Simulation summary

Compound  Space group  Case  Method  Result  experiment
trigonal Zn4SSeTe2  P3m1, no. 156  -  mBJ  calculated Eg (direct) 1.773 eV  -
tetragonal ordered Sc0.5In0.5N  P4/mmm, no. 123  -  GGA-PBE  formation energy per atom -0.73 eV atom⁻¹  -
hexagonal Pd6AlBBi  P-6, no. 174  ε_[0001] = -2.4%, uniaxial  PET-OMat-S (machine-learned potential)  V/N 15.3 A^3/atom  -
rhombohedral ordered Ga0.75Al0.25P  R3m, no. 160  at 4.5 gigapascals  r²SCAN+rVV10  hole effective mass mh* harmonically averaged over directions 0.294 m_0  -
trigonal GaInCu2O4  P-3m1, no. 164  -  PBE+U  V/N 12.8 A^3/atom  -
rhombohedral SnSi6Ge7  R3m, no. 160  ε_[0001] = +2%, uniaxial  HSE  calculated VBM–CBM gap 0.23 eV  -
hexagonal ordered Hg0.5Cd0.5S  P63mc, no. 186  keeping the HgZnS2 lattice  HSE06@PBE  calculated VBM–CBM gap 1.36 eV  -
tetragonal CuAl  P4/mmm, no. 123  ε_[110] = -0.75%, uniaxial  GGA-PBEsol  V/N 13.0 A^3/atom  unstrained CuAl (C2/m): volume 14.03 Å³/atom (diffraction)